| Crystal | Symmetry | Method | Result | observed |
|---|---|---|---|---|
| C<sub>28</sub>H<sub>30</sub>MnN<sub>4</sub>O<sub>8</sub> | P-1 | r2SCAN+rVV10 | calculated minimum direct band gap 1.19 eV | - |
| Ba3Cr2O8 | Cc | HSE06 | calculated minimum direct band gap 2.30 eV | - |
| TlPuSiS<sub>4</sub> | P-1 | HSE06 | calculated minimum direct band gap 2.82 eV | - |
| Ga4AsP3 | P-43m | GW (G₀W₀@r2SCAN) | calculated minimum direct band gap 2.09 eV; Z factor at the valence band edge 0.78; quasiparticle weight at the conduction band minimum 0.80; calculated E<sub>g</sub>^SOC 2.04 eV; calculated minimum direct band gap with spin-orbit coupling 2.04 eV | GaP0.75As0.25 (alloy, F-43m): band gap = 2.12 eV (300 K, indirect, single-crystal epitaxial film, optical measurement) |
| H3PO4 | P21/c | HSE06 | calculated minimum direct band gap 8.00 eV; calculated E<sub>g</sub>^SOC 8.00 eV | - |
| Rb<sub>2</sub>NaFeOF<sub>5</sub> | I4mm | r2SCAN+U | calculated minimum direct band gap 2.03 eV | - |
| BaMn2O3 | Immm | HSE06 | calculated minimum direct band gap 3.04 eV | - |
| barium triselenide | Cmcm | HSE06 | calculated minimum direct band gap 0.92 eV; calculated E<sub>g</sub>^SOC 0.91 eV | BaSe3 (P-421m): smallest direct gap = 1.7 eV (powder, optical absorption edge), band gap = 1.6 eV (powder, optical absorption edge) |
| AgCd<sub>2</sub>GaTe<sub>4</sub> | I-42m | HSE06 | calculated minimum direct band gap 1.40 eV; calculated E<sub>g</sub>^SOC 1.15 eV; calculated minimum direct band gap with spin-orbit coupling 1.15 eV | - |
| Cd<sub>3</sub>MnSe<sub>4</sub> | P-43m | HSE06 | calculated minimum direct band gap 1.85 eV | - |
| MgHg(SeO<sub>4</sub>)<sub>2</sub> | C2/m | HSE06 | calculated minimum direct band gap 4.09 eV; calculated E<sub>g</sub>^SOC 3.72 eV; calculated minimum direct band gap with spin-orbit coupling 4.09 eV | - |
| Li<sub>2</sub>LaAlH<sub>8</sub> | P-1 | r2SCAN | calculated minimum direct band gap 2.35 eV | - |
| Ag<sub>3</sub>BiO<sub>3</sub> | I4<sub>1</sub> | HSE06 | calculated minimum direct band gap 2.66 eV; calculated E<sub>g</sub>^SOC 2.54 eV; calculated minimum direct band gap with spin-orbit coupling 2.59 eV | - |
| Pb<sub>2</sub>Cu<sub>2</sub>Cl<sub>7</sub> | C2/m | HSE06 | calculated minimum direct band gap 1.07 eV; calculated E<sub>g</sub>^SOC 1.02 eV | - |
| Na2Ga2SiS6 | Fdd2 | HSE06 | calculated minimum direct band gap 4.02 eV; calculated E<sub>g</sub>^SOC 4.02 eV | band gap = 3.93 eV (orthorhombic) |
| langasite-type barium niobium gallium silicate | - | HSE06 | calculated minimum direct band gap 5.31 eV; calculated E<sub>g</sub>^SOC 5.21 eV | - |
| Tl<sub>2</sub>PbMnCl<sub>8</sub> | P2/m | HSE06 | calculated minimum direct band gap 0.53 eV | - |
| CoIn<sub>2</sub>NpO<sub>8</sub> | C2/m | r2SCAN+U | calculated minimum direct band gap 0.89 eV; calculated E<sub>g</sub>^SOC 0.74 eV | - |
| Sr5SnTe6 | C2/m | r2SCAN+rVV10 | calculated minimum direct band gap 2.40 eV; calculated E<sub>g</sub>^SOC 2.07 eV | - |
| Li<sub>2</sub>BiPaO<sub>6</sub> | R-3 | HSE06 | calculated minimum direct band gap 3.67 eV; calculated E<sub>g</sub>^SOC 3.19 eV; calculated minimum direct band gap with spin-orbit coupling 3.63 eV | - |
| monoclinic GePO3F | P21/c, No. 14 | HSE06 | calculated minimum direct band gap 5.41 eV; calculated E<sub>g</sub>^SOC 5.41 eV | - |
| Cs<sub>3</sub>Al<sub>2</sub>H<sub>9</sub> | P6<sub>3</sub>/mmc | HSE06 | calculated minimum direct band gap 4.47 eV; calculated E<sub>g</sub>^SOC 4.34 eV | - |
| Sr<sub>2</sub>UO<sub>2</sub>N<sub>2</sub> | I4/mmm | HSE06 | calculated minimum direct band gap 2.22 eV; calculated E<sub>g</sub>^SOC 1.90 eV; calculated minimum direct band gap with spin-orbit coupling 1.90 eV | - |
| FrLa<sub>3</sub>F<sub>10</sub> | Fm-3m | r2SCAN | calculated minimum direct band gap 7.14 eV; calculated E<sub>g</sub>^SOC 6.91 eV; calculated minimum direct band gap with spin-orbit coupling 6.91 eV | - |
| KHgF | P4/nmm | r2SCAN+rVV10 | calculated minimum direct band gap 1.81 eV; calculated E<sub>g</sub>^SOC 1.35 eV | - |
| CuPO4 | I-4 | HSE06 | calculated minimum direct band gap 2.27 eV; calculated E<sub>g</sub>^SOC 1.77 eV | - |
| Ag<sub>3</sub>BiSe<sub>3</sub> | R-3 | HSE06 | calculated minimum direct band gap 1.57 eV; calculated E<sub>g</sub>^SOC 1.03 eV; calculated minimum direct band gap with spin-orbit coupling 1.15 eV | - |
| YCuHfS<sub>4</sub> | Imma | HSE06 | calculated minimum direct band gap 0.99 eV; calculated E<sub>g</sub>^SOC 0.99 eV; calculated minimum direct band gap with spin-orbit coupling 0.99 eV | - |
| C<sub>9</sub>H<sub>20</sub>N<sub>2</sub>O<sub>4</sub> | Cmc2<sub>1</sub> | HSE06 | calculated minimum direct band gap 5.64 eV; calculated E<sub>g</sub>^SOC 5.64 eV | - |
| Rb2MoI2Cl4 | I4/mmm | HSE06 | calculated minimum direct band gap 1.36 eV | - |
| K<sub>6</sub>CdBr<sub>8</sub> | Fm-3m | HSE06 | calculated minimum direct band gap 4.68 eV; calculated E<sub>g</sub>^SOC 4.60 eV | - |
| CaCeN2 | I41/amd | HSE06 | calculated minimum direct band gap 2.24 eV; calculated E<sub>g</sub>^SOC 1.99 eV | - |